Computed values

Crystal; Symmetry; Case; measured; Method; Remark; Result
Pt-Ni-Ga compound PtNiGa2; No. 123; +2.4% biaxial strain in the (001) plane; -; PBEsol; -; "DOS within ~0.2 eV of E_F 0.502 states/eV per atom; E_strain 1.911 meV per atom; ⟨σ_∥⟩ (tension positive) 1.515 GPa"
ordered Ga0.2Al0.8As; No. 44; -; -; PBEsol; -; "lattice constant a 4.019 angstrom; b 20.08 angstrom; cell length c 5.672 angstrom; calculated density 4.007 g/cm3; ⟨d_NN⟩ 2.458 angstrom"
Ni-Cu compound NiCu3; No. 166; -; -; PET-OMat-S (machine-learned potential); -; cell volume per atom 11.5 Å³ per atom
BPO4; P1; -; BPO4 (P3121): volume 9.48 Å³/atom (diffraction); PET-MAD-S 1.6 (machine-learned potential); -; cell volume per atom 10.0 Å³ per atom
ordered Mg0.5Zn0.5Se; No. 8; -; -; r2SCAN; -; directionally averaged hole effective mass (harmonic mean) 0.456 m₀
Ni-Ag-In compound NiAg3In8; No. 5; +1% uniaxial strain along [001]; -; PBEsol; -; "lattice constant a 8.696 angstrom; b 6.721 angstrom; cell length c 8.758 angstrom; calculated density 8.644 g/cm3; ⟨d_NN⟩ 2.785 angstrom; min. In–1NN distance 2.741 angstrom"
hafnium chromium nitride (Hf4CrN5); No. 87; -; -; MS2; doubtful: the cells may be in different spin or electronic states, so their differences needn't come from the stated change; net spin moment 0.18 Bohr magnetons per atom
magnesium cobalt oxide (MgCoO2); No. 31; +1% biaxial strain in the (010) plane; -; PBE+U; -; net spin moment 0.75 Bohr magnetons per atom
Ti-Co-Ni-Sn compound Ti4Co3Ni5Sn4; No. 215; -; -; SevenNet-0 (machine-learned potential); -; softest optical mode frequency at q = 0 (negative if unstable) -48.32 cm^-1
hafnium tantalum niobium carbide (HfTaNbC3); No. 156; -; -; MS2; doubtful: it includes the strain energy of another functional's geometry; E_f -0.74 eV atom⁻¹
gallium aluminum phosphide (Ga2AlP3); No. 119; -; -; rSCAN; -; theoretical electronic band gap 1.90 eV
α-NiS; -; started as P-3m1; formation enthalpy -92.8 kJ/mol (NiAs type, 298 K); r2SCAN; -; E_f -0.37 eV atom⁻¹
sodium zinc selenide (Na2ZnSe2); No. 72; -; -; LDA; -; directionally averaged hole effective mass (harmonic mean) 0.450 m₀
Cd2SSe; P4/mmm; +2% biaxial strain in the (001) plane; -; PBE; -; theoretical electronic band gap 0.00 eV
gold scandium oxide (AuScO2); No. 194; -; -; PBEsol; -; cell volume per atom 13.6 Å³ per atom
Mn2SbPO6; No. 63; -; -; PBE+U; -; net spin moment 0.00 Bohr magnetons per atom